{"compound": "3R-TaSe2", "space_group": "R3m", "system": "+4.5% shear strain between [1-100] and [11-20]", "method": "rVV10", "lowest q = 0 optical phonon frequency ν_opt (minus sign if imaginary) [1/cm]": 128.2}
{"compound": "rubidium sodium magnesium selenide RbNaMgSe₂", "space_group": "I4̄m2", "method": "mBEEF", "formation energy [eV/atom]": -1.31}
{"compound": "MgZnHgO3", "space_group": "P2/m", "system": "-1% uniaxial strain along [001]", "method": "GGA-PBEsol", "remark": "doubtful", "static dielectric constant": 15.1}
{"compound": "cubic perovskite caesium calcium bromide", "space_group": "Pm3̄m", "method": "GW (G₀W₀@LDA)", "computed minimum direct band gap [eV]": 6.720}
{"compound": "stannite Cu₂CdSiTe₄", "space_group": "I4̄2m", "system": "(001) plane strained biaxially by +1.5%, remaining dimensions unchanged", "method": "B3LYP+SOC", "computed minimum direct band gap [eV]": 1.037, "energy relative to the unstrained structure [meV atom⁻¹]": 3.847, "direction-averaged in-plane stress σ_ip (positive for tension) [GPa]": 1.330}
{"compound": "titanium tungsten nitride Ti₃WN₂", "space_group": "Imma", "method": "MACE-MPA-0 (machine-learned potential)", "average volume per atom [Å³/atom]": 12.3}
{"compound": "Sc₄Ti₄SiGe₃", "space_group": "I4mm", "method": "GGA-PBEsol", "average volume per atom [Å³/atom]": 17.9}
{"compound": "WC-type hafnium monosulfide", "method": "rev-vdW-DF2", "DOS within ~0.4 eV of E_F [states/eV per atom]": 0.106}
{"compound": "HfSn₃SSe₇", "space_group": "P3m1", "system": "(0001)-plane biaxial strain: +2.4%", "method": "HSE06+D3(BJ)", "computed VBM–CBM gap [eV]": 0.98}
{"compound": "Cs4Ca2Te3S", "space_group": "Cm", "system": "+1.5% shear strain between [001] and [010]", "method": "r²SCAN", "mean nearest-neighbour distance [Å]": 3.190, "distance from tellurium to the closest atom in its first coordination shell [Å]": 3.036, "longest Te bond length in the first coordination shell [Å]": 3.080}
{"compound": "Na₂CaSiSe₄", "space_group": "I4̄2m", "method": "N12", "computed minimum direct band gap [eV]": 2.279}
{"compound": "MgSc2HfN4", "space_group": "P2/m", "method": "r2SCAN-L", "remark": "doubtful: the gap is so narrow that the bands may be crossed or inverted", "computed VBM–CBM gap [eV]": 0.07}
{"compound": "Sc₂InSbTe₆", "space_group": "Cm", "method": "HSE06+D3(BJ)", "conduction-band effective mass [m0]": 0.31}
{"compound": "NbPt₂ intermetallic", "space_group": "Immm", "method": "GGA-PBEsol", "a-axis lattice constant [Å]": 2.790, "cell length b [Å]": 3.952, "unit-cell edge length c [Å]": 8.456, "calculated density [g/cm3]": 17.20, "mean nearest-neighbour distance [Å]": 2.785, "average distance from Pt to its 12 nearest neighbors [Å]": 2.803, "experiment": "a = 2.801, b = 3.951, c = 8.459 Å (diffraction, on the paper's own axes)"}
{"compound": "chlorine azide", "space_group": "Cmc2₁", "method": "rVV10", "average volume per atom [Å³/atom]": 16.6}
{"compound": "tantalum titanium vanadium silicide TaTiVSi₆", "space_group": "Fmm2", "method": "N12", "computed VBM–CBM gap [eV]": 0.00}
{"compound": "carbon disulphide", "space_group": "R3̄c", "method": "r2SCAN+D3(BJ)", "remark": "without LO-TO splitting", "highest optical phonon frequency at Γ [1/cm]": 1581, "experiment": "CS2 (Cmce): highest zone-centre phonon 1530 cm⁻¹ (ATR infrared)"}
{"compound": "Co₃PtGeSi₃", "space_group": "R3", "method": "PET-OMat-S (machine-learned potential)", "C44 [GPa]": 64.73, "Hill-averaged Poisson ratio": 0.343, "polycrystalline longitudinal sound velocity [km s⁻¹]": 5.578, "speed of sound (shear waves, polycrystal) [km s⁻¹]": 2.728, "θ_D from the mean sound velocity [K]": 396.2}
{"compound": "barium strontium germanide BaSrGe", "space_group": "F4̄3m", "method": "r²SCAN", "conduction-band effective mass [m0]": 1.10}
{"compound": "ZrAu4Zn3", "space_group": "P4/mmm", "method": "r2SCAN+SOC", "computed VBM–CBM gap [eV]": 0.00}
{"compound": "Sc2Mn3Sn", "space_group": "C2/m", "method": "r²SCAN", "magnetic moment per atom [μB/atom]": 1.70}
{"compound": "Ti₄NbCo₅ intermetallic", "space_group": "P4/mmm", "system": "under 3 GPa pressure", "method": "GGA-PBEsol", "computed VBM–CBM gap [eV]": 0.00}
{"compound": "Ir₂RhCu intermetallic", "space_group": "I4̄m2", "system": "keeping the Ir₂RhPt lattice", "method": "DFT-LDA", "computed VBM–CBM gap [eV]": 0.00}
{"compound": "calcium indium nitride Ca₃InN", "space_group": "Pm3̄m", "method": "r²SCAN", "remark": "doubtful: two programs disagree under PBEsol", "electrical resistivity at 300 K [μΩ-cm]": 27.3}